{"formula": "Ca2N", "sg": "R-3m", "experimental value": "a = 3.624, c = 19.1 Å (powder diffraction)", "xc": "BLYP", "a-axis lattice constant [Å]": 3.635, "c [Å]": 19.374}
{"formula": "gamma-tungsten oxide (W18O49)", "experimental value": "a = 18.318, b = 3.783, c = 14.028 Å (diffraction structure refinement, on the paper's own axes)", "xc": "r2SCAN", "a-axis lattice constant [Å]": 14.055, "b lattice parameter [Å]": 3.785, "c [Å]": 17.722, "beta [degrees]": 110.66}
{"formula": "fluorite-type SrF2", "experimental value": "zone-centre TO phonon 219 cm⁻¹ (fluorite, F1u mode, infrared)", "xc": "BEEF-vdW", "νTO(Γ) [cm⁻¹]": 187}
{"formula": "ZrSeS", "sg": "P3m1", "xc": "PBE", "ΔEf [eV per atom]": -1.47}
{"formula": "1T-TiSe2", "xc": "r²SCAN+D4", "B0 [GPa]": 34}
{"formula": "orthorhombic GeSe", "case": "geometry: r2SCAN-rVV10", "experimental value": "smallest direct gap 1.15 eV (single crystal, room-temperature absorption)", "xc": "G0W0 from r²SCAN, plus r²SCAN's shift by spin-orbit coupling", "theoretical smallest direct band-gap energy Eg,dir [eV]": 1.51}
{"formula": "SrCu2O2", "sg": "I41/amd", "case": "on the r2SCAN structure", "experimental value": "optical gap 3.3 eV (tetragonal, direct, approximate)", "xc": "r²SCANh", "theoretical smallest direct band-gap energy Eg,dir [eV]": 2.92}
{"formula": "rock-salt SnTe", "sg": "Fm-3m", "experimental value": "band gap 0.18 eV", "xc": "HSEsol", "theoretical smallest direct band-gap energy Eg,dir [eV]": 0.07}
{"formula": "Cs2MgSn3Se8", "sg": "P212121", "case": "on the r2SCAN+rVV10 structure", "experimental value": "band gap 1.92 eV (orthorhombic)", "xc": "HSE06", "theoretical band gap [eV]": 2.14}
{"formula": "epsilon-TeI4", "experimental value": "a = 16.12, c = 11.2 Å (tetragonal, X-ray diffraction)", "xc": "HSE06+D3", "a-axis lattice constant [Å]": 16.585, "c [Å]": 11.544}
{"formula": "dwornikite (NiSO4·H2O)", "experimental value": "bulk modulus 60 GPa (monoclinic kieserite type (alpha), high-pressure crystallography)", "xc": "r²SCANh, Reuss's bound, as under hydrostatic pressure", "B0 [GPa]": 64}
{"formula": "C1b MnPtSn", "experimental value": "a = 6.25 Å (cubic half-Heusler, 300 K, powder XRD)", "xc": "optB86b-vdW", "a-axis lattice constant [Å]": 6.168}
{"formula": "rock-salt PbSe", "sg": "Fm-3m", "experimental value": "zone-centre LO phonon 133 cm⁻¹ (NaCl type, 300 K)", "xc": "PBE", "highest Γ-point phonon frequency including LO-TO splitting [cm⁻¹]": 132, "wavenumber of the LO mode at the zone centre [cm⁻¹]": 132}
{"formula": "cubic Laves phase YRh2", "experimental value": "formation enthalpy -196.2 kJ/mol, or -0.6778 eV/atom (powder, direct synthesis calorimetry at 1473 K)", "xc": "MS2", "ΔEf [eV per atom]": -0.69}
{"formula": "Zn4Si2O7(OH)2·H2O", "sg": "Imm2", "experimental value": "a = 8.37, b = 10.722, c = 5.118 Å (orthorhombic hemimorphite, single crystal, single-crystal X-ray diffraction, on the paper's own axes)", "xc": "r²SCAN0", "a-axis lattice constant [Å]": 8.396, "b lattice parameter [Å]": 10.670, "c [Å]": 5.074}
{"formula": "BeTe", "sg": "F-43m", "case": "on the r2SCAN structure", "xc": "AFQMC", "remark": "in a supercell of 8 atoms, carried to the infinite crystal by the RPA", "V/N [Å³ per atom]": 22.3}
{"formula": "Pd3P2S8", "sg": "P-3m1", "xc": "HSEsol", "ΔEf [eV per atom]": -0.45}
{"formula": "Re2C", "sg": "P6_3/mmc", "xc": "r²SCANh", "G (polycrystalline average) [GPa]": 297, "tensile modulus (isotropic) [GPa]": 729, "ν (polycrystalline)": 0.225, "single-crystal elastic constant C11 [GPa]": 800, "single-crystal elastic constant C12 [GPa]": 240, "single-crystal elastic constant C13 [GPa]": 217}
{"formula": "half-Heusler HfPdSn", "xc": "PBE+D3", "ΔEf [eV per atom]": -0.70}
{"formula": "delafossite CoPdO2", "experimental value": "a = 2.831, c = 17.746 Å (delafossite 3R, hexagonal setting, powder X-ray diffraction)", "xc": "rev-vdW-DF2", "a-axis lattice constant [Å]": 2.838, "c [Å]": 17.782}
{"formula": "rhombohedral B4C", "sg": "R-3m", "experimental value": "bulk modulus 234.9 GPa (ceramic, 298 K, ultrasonic)", "xc": "PBE+D3", "B0 [GPa]": 232}
{"formula": "scheelite-type BaWO4", "sg": "I41/a", "xc": "r2SCAN", "remark": "of the electrons alone, at long wavelengths", "birefringence δ": 0.000367}
{"formula": "ceria (CeO2)", "sg": "Fm-3m", "experimental value": "shear modulus 82.7 GPa (cubic fluorite, ceramic, ultrasonic shear sound speed and XRD density), Young's modulus 200 GPa (ceramic, 297 K), Poisson's ratio 0.3 (fluorite, 298 K), C11 403 GPa (Brillouin scattering), C12 105 GPa (fluorite, single crystal, 298 K)", "xc": "r²SCAN+D3", "G (polycrystalline average) [GPa]": 80.4, "tensile modulus (isotropic) [GPa]": 212, "ν (polycrystalline)": 0.319, "single-crystal elastic constant C11 [GPa]": 369, "single-crystal elastic constant C12 [GPa]": 108, "single-crystal elastic constant C13 [GPa]": 108}
{"formula": "ordoñezite (ZnSb2O6)", "experimental value": "band gap 3.35 eV (powder, UV-vis diffuse reflectance)", "xc": "optB88-vdW", "theoretical band gap [eV]": 0.62}
{"formula": "C15 NbCr2", "experimental value": "a = 6.99 Å", "xc": "HSE06+D3", "a-axis lattice constant [Å]": 6.788}
{"formula": "AlB2-type LuB2", "sg": "P6/mmm", "experimental value": "a = 3.246, c = 3.704 Å (hexagonal)", "xc": "vdW-DF3-opt2", "a-axis lattice constant [Å]": 3.220, "c [Å]": 3.683}
{"formula": "ordered Ba0.5Sr0.5TiO3", "sg": "Fm-3m", "xc": "r2SCAN", "ΔEf [eV per atom]": -3.43}
{"formula": "α-As2Te3", "sg": "C2/m", "xc": "AM05", "single-crystal elastic constant C33 [GPa]": 39.7, "single-crystal elastic constant C44 [GPa]": 38.1, "single-crystal elastic constant C66 [GPa]": 9.7}
{"formula": "CaWO4", "sg": "I41/a", "xc": "PBE+D3", "remark": "the highest polar mode's", "νTO(Γ) [cm⁻¹]": 775}
{"formula": "orthorhombic MoO3", "experimental value": "highest zone-centre phonon 994 cm⁻¹ (orthorhombic alpha, powder, micro-Raman)", "xc": "HSE06", "remark": "it relaxed far from the starting structure; without LO-TO splitting", "highest optical phonon frequency at Γ [cm⁻¹]": 1103}
{"formula": "TaCl3", "sg": "C2/m", "xc": "r²SCANh", "theoretical band gap [eV]": 1.27}
{"formula": "Mn5Si3-type Zr5Si3", "sg": "P63/mcm", "experimental value": "Debye temperature 434 K (calorimetric, low-temperature specific heat)", "xc": "HSE06+D3", "T_Debye [K]": 519}